Benchmark for orthorhombic Ca2Si (Pnma)

Band gap: calculated: PW91 0.21 eV; evGW0 0.91 eV; GW (G0W0 from r2SCAN) 0.90 eV; DD-r2SCANH 0.81 eV; SCAN 0.39 eV; QSGW with the vertex 0.65 eV; DFT-HSE06 0.71 eV; GLLB-SC 1.02 eV; GW (G0W0 from PBE) 0.61 eV; HSE06+D3 0.53 eV; DFT-PBE 0.20 eV; DFT-r2SCAN 0.54 eV; DFT-PBEsol 0.15 eV; PBE+D3(BJ) 0.20 eV | expt.: 0.9 eV (298 K, from conductivity slope or optical absorption edge, not stated which)
Density: calculated: DFT-PBEsol 2.25 g/cm³; LAK 2.19 g/cm³; r2SCAN+rVV10 2.2 g/cm³; DFT-r2SCAN 2.18 g/cm³; vdW-DF-cx 2.25 g/cm³; HSE06+D3 2.31 g/cm³; DFT-HSE06 2.16 g/cm³ | expt.: 2.17 g/cm³ (PbCl2 type)
Formation energy: calculated: LAK -0.466 eV/atom; DFT-r2SCAN -0.545 eV/atom; DFT-HSE06 -0.482 eV/atom; DFT-PBEsol -0.491 eV/atom; r2SCAN+rVV10 -0.555 eV/atom; vdW-DF-cx -0.524 eV/atom; HSE06+D3 -0.566 eV/atom | expt.: -168 kJ/mol, or -0.5804 eV/atom (formation enthalpy, powder, 298 K, Knudsen effusion mass spectrometry and microbalance)